Mg₂Hg₄S₄TeSe (Cm) | r2SCAN meta-GGA | reciprocal of the direction-averaged inverse hole effective mass: 0.235 m0
BaCaSeTe (P2₁/m) | DFT-LDA (remark: doubtful: it includes the strain energy of another functional's geometry) | formation energy per atom: -1.99 eV/atom
TaWRu4In2 (R-3m), 1 + 1 superlattice | HSE06 hybrid DFT | formation energy per atom: -0.26 eV/atom
FeRuAl₂ (P4/mmm) | PBEsol+DMFT | max. long-lived d moment (PM state): 1.011 Bohr magnetons | largest instantaneous d-shell magnetic moment: 1.896 Bohr magnetons | QP mass enhancement: 2.018
BaSrCuO3 (Pmmn), 2 + 2 superlattice | r2SCAN+rVV10 | density of states within about 0.4 eV of the Fermi energy: 0.128 states/eV per atom | spin polarization near the Fermi level: 16.02 %
B₂AsP (P-4m2), SL with (m, n) = (1, 1) | GFN1-xTB (tight binding) (remark: doubtful) | electron effective mass m*: 0.43 m0
Rb₂SrCaAs₂ (P-4m2) | r2SCAN meta-GGA | mean atomic volume: 37.4 A^3/atom
AgGaS2 (P-4m2) | DFT (PBEsol) | incompressibility: 72 GPa [lab value: AgGaS2 (chalcopyrite, I-42d): bulk modulus 67 GPa]
SrNiPtGe (P2/m), SL with (m, n) = (1, 1) | DFT (PBEsol) | mean atomic volume: 20.5 A^3/atom
NbVC₂ (Pmmm), SL with (m, n) = (3, 3) | DFT (PBEsol) | incompressibility: 318 GPa
A15 Mo₃Ga | r2SCAN meta-GGA | crystallographic density Dx: 9.854 g/cc | average nearest-neighbour interatomic distance: 2.543 Å | a: 4.939 Å | average nearest-neighbor distance around Ga (CN = 12): 2.761 Å [lab value: a = 4.938 Å (35 K, diffraction)]
aluminum antimonide (P4₂/mnm) | PBEsol+D3(BJ) | median optical transition energy E_med: 3.524 eV
full-Heusler Co₂FeAl | HSE06 hybrid DFT | total magnetic moment per atom: 1.25 μB per atom [lab value: saturation moment per atom 1.32 μB (L2_1, 4 K)]
Ti₂TaMoCu₂ (P4mm), SL with (m, n) = (1, 1) | HSE06 hybrid DFT | mean atomic volume: 15.0 A^3/atom
Bi₂TaVO₈ (I-4m2), SL with (m, n) = (1, 1) | SevenNet-0 (machine-learned potential) | Debye temperature from elastic wave velocities: 287.9 K
NbVRu₄Zn₂ (P4/mmm), SL with (m, n) = (2, 2) | DFT (PBEsol) | calculated E_gap: 0.00 eV